First-principles data

With LDA, we obtain for tetragonal Cr-Fe-Pt-Ni compound Cr₂Fe₂PtNi₃ (space group I4mm) (remark: doubtful: it includes the strain energy of another functional's geometry) a ΔE_f of -0.03 eV/atom.
With r²SCAN, we obtain for monoclinic lithium manganese tin sulfide Li₂MnSnS₄ (space group Pc) a ΔE_f of -1.11 eV/atom.
Calculations on hexagonal C₉Mg₉SeTe₂ (space group P-62m) with SCAN+rVV10 (remark: doubtful: it includes the strain energy of another functional's geometry) yield a ΔE_f of -0.01 eV/atom.
Calculations on monoclinic vanadium indium oxide V₂InO₆ (space group C2/m) with r²SCAN yield a ΔE_f of -2.39 eV/atom.
Calculations on cubic Fe-Co compound Fe₇Co (space group Fm-3m) with r²SCAN+rVV10 yield a ΔE_f of 0.09 eV/atom.
With LDA, we obtain for monoclinic cesium tin oxide Cs₄SnO₄ (space group C2/m) (remark: doubtful: it includes the strain energy of another functional's geometry) a ΔE_f of -1.69 eV/atom.
Calculations on In2TiSe3 (space group P21/m) with r²SCAN+rVV10 yield a ΔE_f of -0.82 eV/atom.
With r²SCAN+D3(BJ), we obtain for orthorhombic C₂H₆Br₅SeTa (space group Cmc2₁) a ΔE_f of -0.63 eV/atom.
Calculations on monoclinic tin molybdenum sulfide SnMoS₄ (space group P2/m) with HSE (remark: doubtful: it includes the strain energy of another functional's geometry) yield a ΔE_f of -0.37 eV/atom.
With r²SCAN+rVV10, we obtain for HfCuGa2 (space group Cmcm) (remark: doubtful: it includes the strain energy of another functional's geometry) a ΔE_f of -0.38 eV/atom.
Calculations on triclinic AsCdGe₂P₃Zn (space group P1) with MACE-MPA-0 (machine-learned potential) yield a ΔE_f of -0.14 eV/atom.
With GGA-PBEsol, we obtain for Pb4S2SeTe (space group R3m) (R3m order with 10% unlike pairs) a ΔE_f of -0.49 eV/atom.
Calculations on CdIrF6 (space group R-3) with LDA yield a ΔE_f of -2.07 eV/atom.
Calculations on rhombohedral scandium sulfide Sc₃S (space group R-3c) with SevenNet-l3i5 (machine-learned potential) yield a ΔE_f of -0.80 eV/atom.
Calculations on tetragonal At₂Cl₂Cs₂Sn (space group I4/mmm) with r²SCAN yield a ΔE_f of -1.59 eV/atom.
When TeO2 (P41212) is measured, the formation enthalpy is -322.7 kJ/mol. With rMS-RPBEl, we obtain for TeO2 (space group C2/c) (remark: doubtful: it includes the strain energy of another functional's geometry) a ΔE_f of -0.86 eV/atom.
Calculations on tetragonal Fe-Co-Ni compound FeCo₂Ni (space group P4/mmm) with RPA@PBEsol (remark: doubtful: it includes the strain energy of another functional's geometry) yield a ΔE_f of -0.03 eV/atom.
Calculations on triclinic rubidium cadmium cobalt fluoride Rb₄CdCo₃F₁₂ (space group P1) with PBE+U yield a ΔE_f of -2.66 eV/atom.
With SevenNet-l3i5 (machine-learned potential), we obtain for Ba2ScSe4 (space group I4/mmm) a ΔE_f of -1.73 eV/atom.
Calculations on monoclinic Co-Ag-Cu compound CoAg₄Cu₃ (space group Pm) with r²SCAN (remark: doubtful: it includes the strain energy of another functional's geometry) yield a ΔE_f of 0.20 eV/atom.
Calculations on orthorhombic ordered Mg₀.₆₂₅Cd₀.₃₇₅ (space group Cmmm) with r²SCAN yield a ΔE_f of -0.08 eV/atom.
Calculations on rhombohedral Au₂Br₆Te (space group R-3) with HSE06+D3(BJ) yield a ΔE_f of -0.34 eV/atom.
Calculations on VMoB2 (space group Amm2) with RPA@PBEsol (remark: doubtful: it includes the strain energy of another functional's geometry) yield a ΔE_f of -0.70 eV/atom.
Calculations on tetragonal Co-Au compound CoAu₇ (space group I4/mmm) with PET-OMat-S (machine-learned potential) (remark: not the ground state) yield a ΔE_f of 0.09 eV/atom.